PBEsol run on Zn6Se2Te3S (space group P1) (remark: doubtful) finished: ⟨ε_∞⟩ = 8.195, long-wavelength index of refraction (isotropic average) = 2.863
OFR2 run on HfNbAl4 (space group F-43m) finished: density of states within about 0.2 eV of the Fermi energy = 0.398 states/eV per atom
r2SCAN run on rubidium potassium beryllium phosphide (Rb2K2BeP2) (space group R-3m) finished: atomic volume = 34.3 Å³/atom
HSE06 run on BeCd2Te3 (space group P3m1) finished: calculated band gap = 1.90 eV
GLLB-SC run on BeMgSi2P4 (space group I-4) finished: direction-averaged hole mass m_h (harmonic mean) = 0.407 m0
PBEsol+DMFT run on WMnCrAl intermetallic (space group F-43m) finished: largest long-lived d-shell local moment in the paramagnetic state = 0.890 μB, maximum instantaneous local moment of a d shell = 2.103 μB, ratio of the quasiparticle effective mass to the band mass = 1.846
MACE-MPA-0 (machine-learned potential) run on CoZnSi (space group P21/m), on the lattice of CoAlSi finished: lowest optical-branch frequency at the BZ center (negative for an imaginary mode) = 103.5 cm-1
evGW0@r2SCAN run on Sr3Ba3B2P2O6 (space group P-6m2) finished: calculated band gap = 3.29 eV
PBEsol run on YZr2Ni intermetallic (space group P4mm) finished: electrical resistivity at 300 K = 51.6 μΩ-cm
r2SCAN run on ordered W0.5Mo1.5Nb (space group P4/mmm) finished: atomic volume = 16.4 Å³/atom
LDA run on scandium indium yttrium nitride (Sc3InY2N6) (space group P3m1) finished: calculated lowest direct band-gap energy E_dir = 0.959 eV
HSE06 run on CsCl-type InRh (space group Pm-3m), biaxially strained by -1% in the (001) plane (remark: without LO-TO splitting) finished: highest optical phonon frequency at Γ = 177 cm-1
HSE06 run on TaNi2 (space group P6/mmm) finished: atomic volume = 12.8 Å³/atom; vs experimental value: TaNi2 (I4/mmm): volume 13.11 Å³/atom (diffraction)
PBEsol run on Ga2BP3 (space group Imm2) (remark: without LO-TO splitting) finished: highest optical phonon frequency at Γ = 697 cm-1
HSE06 run on MgLaPd2Al intermetallic (space group I-4m2) finished: E_f = -0.85 eV atom⁻¹
PBEsol run on NbNiCuAl intermetallic (space group F-43m) finished: atomic volume = 13.4 Å³/atom
rVV10 run on Al2Te2ClBr (space group Cm) finished: lowest optical-branch frequency at the BZ center (negative for an imaginary mode) = 32.56 cm-1
PBEsol run on Nb3CN2 (space group Ima2) finished: lowest optical-branch frequency at the BZ center (negative for an imaginary mode) = 177.7 cm-1, λ_ep = 0.317, electronic mean free path at T = 300 K = 8.121 nm
r2SCAN run on CsRb2Bi (space group Fm-3m) finished: lowest optical-branch frequency at the BZ center (negative for an imaginary mode) = 39.61 cm-1
PET-MAD-S 1.6 (machine-learned potential) run on Ba6Cu2AuBi3 intermetallic (space group Immm) (remark: without LO-TO splitting) finished: highest optical phonon frequency at Γ = 99 cm-1
PBEsol+DMFT run on Sc2Ni2Sn intermetallic (space group Cmmm) finished: largest long-lived d-shell local moment in the paramagnetic state = 0.048 μB, maximum instantaneous local moment of a d shell = 0.992 μB, ratio of the quasiparticle effective mass to the band mass = 1.105
MACE-MPA-0 (machine-learned potential) run on YC2 (space group Cmmm) (remark: doubtful: the cells may differ in a second way, such as a distortion that only some of them made, so their differences needn't come from the stated change) finished: maximum phonon frequency at Γ (simulation cell) = 860.4 cm-1
PBEsol run on barium copper oxide (Ba2CuO4) (space group I4/mmm) finished: density of states within about 0.2 eV of the Fermi energy = 0.542 states/eV per atom
PBEsol run on Ba2Rh intermetallic (space group Fm-3m), with the lattice vectors of Sr2Rh (remark: without LO-TO splitting) finished: highest optical phonon frequency at Γ = 92 cm-1